Computed values

PBEsol predicts that HfTi3N2 [Amm2] has a density of electronic states g(E) within roughly 0.2 eV on either side of the Fermi level of 0.475 states/eV per atom.
PET-OMat-S (machine-learned potential) predicts that monoclinic nickel cadmium selenide (Ni3Cd3Se4) [Pm] (remark: without LO-TO splitting) has a maximum zone-center phonon frequency (no LO-TO splitting) of 266 1/cm.
PBEsol gives hexagonal GaAlCO [P6_3mc] an E_form of -0.78 eV/atom.
PBEsol gives rhombohedral zirconium molybdenum nitride (Zr3Mo2N5) [R-3m] (-1% biaxial strain parallel to (0001)) a density of electronic states g(E) within roughly 0.2 eV on either side of the Fermi level of 0.467 states/eV per atom, an elastic strain energy of 3.038 meV atom⁻¹ and an avg. in-plane stress (+ = tension) of -4.260 GPa.
PET-MAD-S 1.6 (machine-learned potential) gives cubic thallium sodium titanium fluoride (TlNaTiF6) [F-43m] a G_VRH of 14.96 GPa, an aggregate Young's modulus Y (VRH) of 38.98 GPa, a C11 of 62.78 GPa, a C12 of 17.96 GPa and a C44 of 11.35 GPa.
PET-MAD-S 1.6 (machine-learned potential) gives trigonal indium aluminum phosphide (In2AlP3) [P3m1] an E_form of -0.47 eV/atom.
PBEsol predicts that orthorhombic In3GaAsSb3 [Pmm2] (uniaxially strained by +0.8% along [010]) has a volume per atom of 31.6 Å³/atom.
PBE gives PbVO3 [P4mm] (spins ferromagnetic) a net magnetization of 0.20 μB per atom.
r2SCAN gives rhombohedral Mg2GeHfO6 [R3] an electron effective mass of 0.50 m0.
PBE gives Na2ClBr [R-3m] (+2% biaxial strain in the (10-10) plane, other dimensions held) (remark: without LO-TO splitting) a maximum zone-center phonon frequency (no LO-TO splitting) of 192 1/cm.
MACE-MPA-0 (machine-learned potential) gives WC-type NbN a θD from the mean sound velocity of 701.2 K. In the lab, NbN (hexagonal epsilon-NbN, P63/mmc) shows a Debye temperature of 738 K (ceramic, 300 K, from elastic constants, ultrasonic interferometry).
PET-OMat-S (machine-learned potential) gives monoclinic Al2PAs [Cm] a volume per atom of 22.2 Å³/atom.